Computed values

Within r2SCAN meta-GGA, orthorhombic NbVS5 (space group Pnma, #62) is found to have a volume of 30.6 Å³/atom.
orthorhombic MnPd2PtO6 (space group Cmmm, #65) (+1.5% (001) biaxial strain) was studied in r2SCAN meta-GGA, where its volume equals 11.3 Å³/atom.
cubic ScZrRhCu (space group F-43m, #216) (+0.75% (001) biaxial strain) was studied in r2SCAN meta-GGA, where its volume equals 17.3 Å³/atom.
Within r2SCAN+D3(BJ), Na2TlNbO4 (space group I-42m) (-3% biaxial strain in the (001) plane) is found to have a volume of 16.1 Å³/atom.
rhombohedral ordered Sc0.6Al0.4N (space group R-3m, #166) was studied in r2SCAN+rVV10, where its volume equals 10.1 Å³/atom.
Within r2SCAN+D3(BJ), hexagonal LuHAt2 (space group P6_3/mmc, #194) is found to have a volume of 27.3 Å³/atom.
Within DFT (PBEsol), hexagonal MoV2B6 (space group P6/mmm, #191) is found to have a volume of 8.0 Å³/atom.
Within DFT (PBEsol), triclinic Cd6Se2TeS3 (space group P1, #1) is found to have a volume of 27.2 Å³/atom.
Within HSE06 hybrid DFT, monoclinic GaB3As3Sb (space group Cm, #8) is found to have a volume of 16.8 Å³/atom.
Within PET-OMAD-S (machine-learned potential), cubic RuPt (space group Pm-3m, #221) is found to have a volume of 14.5 Å³/atom.
Within DFT (PBEsol), hexagonal Ti6SeO5 (space group P-62m, #189) (-2% (10-10) biaxial strain) is found to have a volume of 10.4 Å³/atom.
TaCo2Al (space group Fm-3m) was studied in r2SCAN meta-GGA, where its volume equals 13.0 Å³/atom.
tetragonal Fe3GaAl2 (space group P4/mmm, #123) was studied in HSE06 hybrid DFT (remark: doubtful: it relaxed to a cell whose proportions differ from the given one's by over 8%), where its volume equals 13.6 Å³/atom.
Within r2SCAN meta-GGA, CdZn2S2Se (space group R3m) is found to have a volume of 22.4 Å³/atom.
Within HISS, ScNi4Zn (space group F-43m) is found to have a volume of 12.4 Å³/atom.
Within DFT (PBEsol), rhombohedral Y2S3 (space group R-3c, #167) is found to have a volume of 24.6 Å³/atom. When Y2S3 (P21/m) is measured, the volume is 23.57 Å³/atom (293 K, diffraction).
tetragonal Ca3Ag2Ga (space group P4/mmm, #123) was studied in rMS-RPBEl, where its volume equals 26.2 Å³/atom.
Within PET-OMat-S (machine-learned potential), tetragonal YCuOS (space group P4/nmm, #129) (external pressure of 5 GPa) is found to have a volume of 14.5 Å³/atom.
Within optB88-vdW, Pt (space group P63/mmc) is found to have a volume of 15.9 Å³/atom. In the lab, Pt (Fm-3m) shows a volume of 15.09 Å³/atom (diffraction).
Within HSE12s, RuS2 (space group P42/mnm) is found to have a volume of 16.8 Å³/atom. Experimentally, RuS2 (Pa-3) has a volume of 14.72 Å³/atom (diffraction).
Within r2SCAN meta-GGA, rhombohedral ordered Sc0.5In0.25Ga0.25N (space group R3m, #160) is found to have a volume of 11.2 Å³/atom.
Mg2PtPd (space group P4/mmm) was studied in r2SCAN+rVV10, where its volume equals 15.4 Å³/atom.
Within MS2, cubic Cu3PS4 (space group P-43m, #215) is found to have a volume of 17.3 Å³/atom. Experiment gives Cu3PS4 (Pmn21) a volume of 17.52 Å³/atom (diffraction).
Within MACE-MPA-0 (machine-learned potential), monoclinic ordered In0.75Al0.25Bi (space group Pm, #6) is found to have a volume of 37.8 Å³/atom.
Within r2SCAN meta-GGA, tetragonal AgCuTlInSe4 (space group I-4, #82) is found to have a volume of 26.8 Å³/atom.
tetragonal Mg4GaSn (space group P4/mmm, #123) was studied in rMS-RPBEl, where its volume equals 24.9 Å³/atom.
trigonal PbAl2ZrO6 (space group P-3m1, #164) was studied in MACE-MPA-0 (machine-learned potential), where its volume equals 12.5 Å³/atom.
Within r2SCAN meta-GGA, rhombohedral La4Ti3O12 (space group R-3, #148) (+0.75% (0001) biaxial strain) is found to have a volume of 12.4 Å³/atom. As measured, unstrained La4Ti3O12 (R-3) has a volume of 12.33 Å³/atom (diffraction).
monoclinic BiInS3 (space group P2_1/m, #11) was studied in r2SCAN meta-GGA, where its volume equals 25.8 Å³/atom.
Within rVV10, trigonal Sn2TiS3Se3 (space group P3m1, #156) (external pressure of 2 GPa) is found to have a volume of 22.8 Å³/atom.
trigonal ordered Cs3TeSe0.5S0.5 (space group P3, #143) was studied in r2SCAN+SOC, where its volume equals 47.8 Å³/atom.
AuCoS2 (space group R-3m) was studied in r2SCAN meta-GGA, where its volume equals 16.8 Å³/atom.